According to DFT (r2SCAN), trigonal TiTa14V3C9 (space group P3) (remark: with spin-orbit coupling) has an E_compound − E_competing phases of 41 meV per atom. At the DFT (r2SCAN) level, orthorhombic LuBeCrO4 (space group Pnma) shows an enthalpy of formation of -3.11 eV per atom. According to Boltzmann equation in r2SCAN+U, 2H-AgCoO2 (space group P63/mmc) (temperature: 300) has a mean phonon thermal conductivity κ_ph at room temperature calculated using r2SCAN with a Hubbard U correction of 81.3 W/(m K), a smallest principal value of the lattice thermal conductivity tensor at room temperature from the Boltzmann transport equation with r²SCAN+U of 44.48 W/(m K), a ratio of maximum to minimum directional lattice thermal conductivity at room temperature from the Boltzmann transport equation with r2SCAN+U of 2.24, a r2SCAN+U BTE mode-averaged phonon linewidth normalized by frequency at room temperature of 0.39 % and a κ_C/(κ_P + κ_C) at room temperature (r2SCAN+U phonon BTE) of 0.09 %. At the Boltzmann equation in PET-MAD, on a structure that the potential relaxed and DFT didn't level, cubic Ba4Zn4Sn19 (space group I-43m) (temperature: 300) shows a mean lattice thermal conductivity κ_L at room temperature (BTE, machine learning potential) of 0.28 W/(m K), a κ_L along the highest-κ_L direction (BTE, MLIP, 300 K) of 0.28 W/(m K), a lattice contribution to the thermal conductivity at room temperature, minimized over direction (Boltzmann equation, ML interatomic potential) of 0.28 W/(m K), a max/min LTC anisotropy at room temperature (MLIP-BTE) of 1.00, a direction-averaged LTC in the isotopically pure limit at room temperature (MLP-based phonon BTE) of 0.28 W/(m K) and a mean ratio of phonon linewidth to phonon frequency at room temperature from the Boltzmann equation with MLIP force constants of 6.70 %. According to a learned potential, on a structure that the potential relaxed and DFT didn't, cubic RbTaO3 (space group Pm-3m) has a MLIP-relaxed volume (no DFT relaxation) of 12.96 Å³ per atom, a MLIP formation energy (MLIP-relaxed structure, no DFT relaxation) of -2.862 eV per atom and a MLP-predicted formation energy with respect to competing phases for a structure relaxed by the MLP only, without DFT of 7 meV per atom. Measurements on RbTaO3 (C2/m) find a volume of 16.53 Å³/atom (diffraction). At the DFT (r2SCAN) level, tetragonal SrO2 (space group I4/mmm) shows an enthalpy of formation of -2.09 eV per atom. Experiment gives it a formation enthalpy of -153.6 kcal/mol (298 K). According to r2SCANh, tetragonal NdNbO4 (space group I41/amd) has a volume per atom of 15.8 Å³ per atom. In the lab, NdNbO4 (C2/c) shows a volume of 13.22 Å³/atom (diffraction). At the hybrid DFT (HSE06) level, Te5Se (space group P2/c) shows a computed smallest valence-to-conduction band separation at the same k-point of 1.31 eV.